DFT results

* Zr2Ni2GeSb (Fdd2), Ta_Zr center, 1 in 8: HISS density of states N(E) averaged over approximately EF ± 0.4 eV 0.317 states/eV per atom
* GaSn2Bi (I-42d): WC density of states N(E) averaged over approximately EF ± 0.2 eV 0.122 states/eV per atom
* VPd12 (Im-3): GFN1-xTB (tight binding) bulk modulus B0 142 GPa
* Ti4TaNb3C8 (C2/m), neutral Nb vacancy (site 1 of 2), 48-atom cell: DFT (r2SCAN) density of states N(E) averaged over approximately EF ± 0.4 eV 0.230 states/eV per atom
* chalcopyrite AgAlS2 (I-42d), Sb substituting for Ag, 1 in 10: DFT (PBEsol) theoretical widest band gap in the vicinity of the Fermi level 0.980 eV, theoretical energy gap between occupied and unoccupied states 0.980 eV [expt.: undoped AgAlS2 (I-42d): band gap 3.13 eV (single crystal, room-temperature gap)]
* Zr4CuC2N (R-3m), C_N[0] center, 32-atom cell, from the pure elements: hybrid DFT (HSE06) (remark: doubtful: it includes the strain energy of another functional's geometry) formation energy E_f 1.60 eV
* Cd6S2Se3Te (P31m), (10-10) surface plane, 12.9 Å film: DFT (r2SCAN) conduction band minimum below the vacuum level 4.18 eV
* KCaBr3 (R-3), (0001) surface plane, 14.3 Å film: hybrid DFT (HSE06) mean nearest-neighbor separation 2.963 Å, slab thickness d between the centres of the outermost atoms 10.86 Å, minimum distance between any two atoms 2.826 Å
* NbRuRhAl (P4mm), (110) surface plane, 4.2 Å film: vdW-DF3-opt2 work function 4.73 eV
* Ti7Rh (Immm), (100) surface plane, 7.7 Å film: hybrid DFT (HSE06) density of states N(E) averaged over approximately EF ± 0.2 eV 0.698 states/eV per atom
* SnBi3AsS7 (Cm): DFT (PBEsol) theoretical electronic band gap 0.00 eV
* Mg3Y3CuZnAl (P-6), La substituting for Y, 1 in 9: DFT (r2SCAN) substitution energy 0.32 eV